First-principles data

At the rSCAN level, rock-salt cobalt mononitride (remark: doubtful: it includes the strain energy of another functional's geometry) shows a formation energy per atom of 0.4 eV per atom.

According to HSE06+D3(BJ), Hf<sub>2</sub>TiS<sub>6</sub> in C2/m has a computed E<sub>gap</sub> of 1.3 eV.

According to AM05, HfWO5 in C2/m (+1% uniaxial strain along [001], other dimensions held) has a m<sub>h</sub>* (harmonic average over directions) of 2.167 mₑ, a total energy per atom referenced to zero strain of 1.490 meV/atom and a stress along the uniaxial loading direction (positive for tension) of 3.386 GPa.

At the hybrid DFT (HSE06) level, Ga<sub>2</sub>SeTe<sub>2</sub> in Imm2 (+2.25% strain along the [100] axis, no transverse cell relaxation) shows a computed E<sub>gap</sub> of 1.9 eV. In experiments on unstrained Ga2SeTe2 (defect zincblende with ordered vacancy planes, F-43m), the band gap is 1.22 eV (optical transmission and reflectance).

According to optB88-vdW, C<sub>6</sub>H<sub>6</sub>IP in P2<sub>1</sub>/m (-2.4% [010] uniaxial strain) has a volume of 13 Å^3/atom.

According to BEEF-vdW, Y<sub>2</sub>Ni<sub>4</sub>AlSi<sub>3</sub> in P-4m2 (under biaxial strain of +0.8% in the (001) plane) (remark: doubtful) has a density of states N(E) averaged over approximately E<sub>F</sub> ± 0.2 eV of 0.541 states/eV per atom.

At the hybrid DFT (HSE06) level, LiIn3P2Te2 in P-4m2 shows a computed E<sub>g</sub>^dir of 1.623 eV.

At the PET-OMat-S (machine-learned potential) level, SrCoS2 in P4/nmm shows a lowest q = 0 optical phonon frequency ν<sub>opt</sub> (minus sign if imaginary) of 57.99 1/cm.

At the SG4 level, aluminum telluride in I4<sub>1</sub>md shows a volume of 34 Å^3/atom.

According to DFT (r2SCAN), copper germanium telluride in Cc has a computed E<sub>gap</sub> of 0.0 eV.

According to hybrid DFT (HSE06), chalcopyrite CuBS<sub>2</sub> (under biaxial strain of -1.6% in the (100) plane) has a computed E<sub>g</sub>^dir of 2.655 eV, a total energy per atom referenced to zero strain of 4.419 meV/atom and a mean in-plane stress (negative in compression) of -3.095 GPa. In experiments on unstrained CuBS2 (I-42d), the band gap is 3.61 eV (powder, UV-Vis diffuse reflectance).

According to DFT (LDA), C14H10Ga2Cl4O4 in P-1 (remark: doubtful: it includes the strain energy of another functional's geometry) has a formation energy per atom of -0.5 eV per atom.

At the MACE-MPA-0 (machine-learned potential) level, PbGeTeO6 in P312 shows a lowest q = 0 optical phonon frequency ν<sub>opt</sub> (minus sign if imaginary) of 72.49 1/cm.

At the rev-vdW-DF2 level, Hf<sub>2</sub>SnSe<sub>3</sub>Te<sub>3</sub> in P3m1 shows a volume of 28 Å^3/atom.

According to DFT (PBEsol), Fe2Mo in P63/mmc (+1.5% biaxial strain in the (11-20) plane, other dimensions held) (remark: doubtful) has a magnetization M of 0.4 μ_B/atom.

According to DFT (r2SCAN), Al6As5Sb in Pm has a ρ of 3.810 g/cc, an average nearest-neighbor distance ⟨d<sub>NN</sub>⟩ of 2.471 angstrom, an a-axis length of 7.057 angstrom, a unit cell dimension b of 4.074 angstrom, a cell length c of 9.980 angstrom and an angle β between the conventional lattice vectors a and c of 90.02 °.

According to PBEsol+DMFT, HfTi<sub>2</sub>Cr<sub>2</sub>N<sub>5</sub> in R3m has a largest screened d-shell local moment in the paramagnetic phase of 2.261 μB and a largest instantaneous d-electron local moment of 2.665 μB.

At the MACE-MPA-0 (machine-learned potential) level, BaZrPd<sub>2</sub>Sb<sub>2</sub> in P-3m1 (under biaxial strain of +1.5% in the (0001) plane) shows a total energy per atom referenced to zero strain of 4.734 meV/atom and a mean in-plane stress (negative in compression) of 1.962 GPa.

At the hybrid DFT (HSE06) level, Ti<sub>2</sub>AlRuN<sub>4</sub> in P-6m2 shows a computed E<sub>gap</sub> of 0.0 eV.

According to DFT (LDA), CuAu-I-type MnPd (remark: not the ground state) has a magnetization M of 2.2 μ_B/atom.

At the DFT (r2SCAN) level, Na<sub>2</sub>Hg<sub>2</sub>AsP in P-4m2 shows a volume of 23 Å^3/atom.

At the DFT (PBEsol) level, VCuCd2 in P4/mmm (on the lattice of VCuGa2) shows a magnetization M of 0.2 μ_B/atom.

According to PBEsol+DMFT, RuRhNiAg in Cmm2 has a largest screened d-shell local moment in the paramagnetic phase of 0.366 μB, a largest instantaneous d-electron local moment of 1.611 μB and a mass enhancement m*/m of 1.561.

At the SCAN level, HfTi2VO8 in C222 (+1.6% biaxial strain in the (100) plane, other dimensions held) shows a magnetization M of 0.1 μ_B/atom.

According to DFT (PBEsol), MoMnNi<sub>2</sub> in I4/mmm has a density of states N(E) averaged over approximately E<sub>F</sub> ± 0.2 eV of 0.838 states/eV per atom, an average band velocity magnitude at E<sub>F</sub> of 3.016 10⁵ m/s, an electron spin polarization in an energy window around E<sub>F</sub> of -19.14 %, a Hill shear modulus of 106.3 GPa, a VRH Young's modulus of 277.4 GPa and an elastic stiffness c11 of 298.4 GPa.

At the DFT (r2SCAN) level, CsLiZrF<sub>6</sub> in P312 (biaxially strained by +3% in the (0001) plane, cell otherwise fixed) shows a m<sub>h</sub>* (harmonic average over directions) of 3.010 mₑ, a total energy per atom referenced to zero strain of 4.891 meV/atom and a mean in-plane stress (negative in compression) of 1.752 GPa.

At the DFT (PBEsol) level, lithium oxide in Pnma (biaxially strained by +3% in the (100) plane, cell otherwise fixed) shows an electron effective mass m* of 0.75 mₑ.

At the r2SCAN+rVV10 level, VSnS<sub>2</sub>Se<sub>2</sub> in Pm (biaxially strained by +4.5% in the (100) plane, cell otherwise fixed) shows a density of states N(E) averaged over approximately E<sub>F</sub> ± 0.2 eV of 0.415 states/eV per atom, an electron spin polarization in an energy window around E<sub>F</sub> of 57.87 % and a largest local magnetic moment (spin contribution) of 1.209 μB.

According to HSE12, aluminum diboride in P6/mmm (-2% [1-100] uniaxial strain) has a computed E<sub>gap</sub> of 0.0 eV.

At the hybrid DFT (HSE06) level, SnPbAs<sub>2</sub> in R3m (+2.4% [11-20]/[1-100] shear strain) shows a computed E<sub>gap</sub> of 0.0 eV.

According to PBEsol+DMFT, PtCo<sub>2</sub>Pd in P3m1 (constrained to the FeCo<sub>2</sub>Pd lattice) has a computed E<sub>gap</sub> of 0.0 eV.

At the DFT (PBEsol) level, tetragonal strontium stannate in I4/mcm (under biaxial strain of +1.5% in the (001) plane) shows an electron effective mass m* of 0.28 mₑ.